{"compound": "ordered Sc0.5In0.5N", "space_group": "P3m1, No. 156", "system": "+1.2% isotropic strain within the (0001) plane", "method": "DFT-PBEsol", "incompressibility [GPa]": 128}
{"compound": "GaPbY", "space_group": "F-43m, No. 216", "method": "DFT (LDA)", "ΔHf [eV/atom]": -0.3}
{"compound": "Ge3Si", "space_group": "P-4m2", "system": "+3% biaxial strain in the (001) plane, other dimensions held", "method": "DFT-PBEsol", "strain energy [meV atom⁻¹]": 20.00, "avg. in-plane stress (+ = tension) [GPa]": 4.525}
{"compound": "AlB2-type magnesium diboride", "space_group": "P6/mmm, No. 191", "method": "DFT-r2SCAN", "ρph(300 K) in the ab plane [μΩ·cm]": 6.655, "phonon resistivity ρph parallel to c at T = 300 K [μΩ·cm]": 6.377, "e-ph coupling constant": 0.684, "300 K electron mean free path [nm]": 18.38, "expt.": "resistivity 9.6 μΩ cm (polycrystal, 300 K), resistivity 10 μΩ cm (AlB2 type, 300 K, clean sample), electron–phonon coupling constant 0.89 (polycrystal, 87.7% dense, by McMillan's formula, McMillan formula with Tc = 39 K)"}
{"compound": "hexagonal yttrium oxysulfide", "method": "GW (G0W0 from PBE)", "calculated E_gap [eV]": 4.6, "expt.": "band gap 4.6 eV"}
{"compound": "zinc-blende tin carbide", "space_group": "F-43m, No. 216", "method": "HSEsol", "calculated E_gap [eV]": 1.6}
{"compound": "CoAgAl3", "space_group": "P3m1", "method": "DFT-PBEsol", "incompressibility [GPa]": 125}
{"compound": "MoNTi", "space_group": "I41md, No. 109", "method": "PET-OMat-S (machine-learned potential)", "volume per atom [Å3/atom]": 12}